DFT results

1. FeNiSb4 [P2/m, No. 10]: r2SCAN meta-GGA volume 20.8 Å³/atom
2. Li3MnBr5 [P1, No. 1]: r²SCAN+U formation energy -1.55 eV/atom
3. Mg3BN3 [P63/mmc]: a calculation of effective masses (r²SCAN on HSE06's structure, without spin-orbit coupling) (remark: or more) hole mass in the heaviest direction 50 mₑ
4. Y4SnCN2 [P3m1, No. 156]: DFT (PBE) density 5.75 g/cm³, energy above competing phases 72 meV/atom, cohesive energy 5.88 eV/atom, states at Fermi level 0.24 per eV per atom
5. TlIO3 [R3m, No. 160]: r2SCAN meta-GGA electronic permittivity 4.27, lowest optical vibration at Γ 42 cm⁻¹, highest vibration at Γ, with the longitudinal shift 787 cm⁻¹, mean frequency of the polar vibrations 46 cm⁻¹
6. SmSBr [P2_1/c, No. 14]: HSE06 hybrid DFT (remark: 4f levels left out) calculated least direct gap 3.56 eV
7. La2Ga2Br [P6_3/mmc, No. 194]: r²SCAN+rVV10 density 6.28 g/cm³, energy above competing phases 8 meV/atom, cohesive energy 4.41 eV/atom, states at Fermi level 0.35 per eV per atom
8. NiPdAs4 [P21/c]: r²SCAN+rVV10 density 7.62 g/cm³, energy above competing phases 17 meV/atom, cohesive energy 3.91 eV/atom, states at Fermi level 0.20 per eV per atom
9. rhombohedral ZnIn2S4: r2SCAN meta-GGA hole mass in the lightest direction 0.56 mₑ, holes' distance to the next band at their edge 0.00 eV, electrons' least distance to the next band, among the states near their edge 1.42 eV, least vertical distance from the holes' band to the next, near its edge, in r2SCAN 0.00 eV
10. PbBr2 [Fm-3m, No. 225]: HSE06 hybrid DFT calculated least direct gap 3.89 eV; vs lab value: PbBr2 (Pnma): band gap = 4.1 eV (8 K, two-photon excitation spectroscopy)
11. ScIn4P5S20 [C2, No. 5], treated as non-magnetic: r²SCAN+rVV10 bulk modulus 27 GPa
12. β-GaS [P6_3/mmc, No. 194]: r2SCAN meta-GGA density 3.75 g/cm³, energy above competing phases -94 meV/atom, cohesive energy 3.67 eV/atom; vs lab value: density = 3.75 g/cm³ (hexagonal)
13. AlSi3C3N [C2221]: r²SCAN+D4, averaged at 300 K mean hole mass 0.77 mₑ
14. Zr3AlH [Pm-3m]: r2SCAN meta-GGA formation energy -0.42 eV/atom
15. MnNiP [P-62m, No. 189]: r2SCAN meta-GGA root-mean-square Fermi velocity 2.50 10⁵ m/s
16. Ba3Br5F [Amm2]: r²SCAN+rVV10 volume 30.2 Å³/atom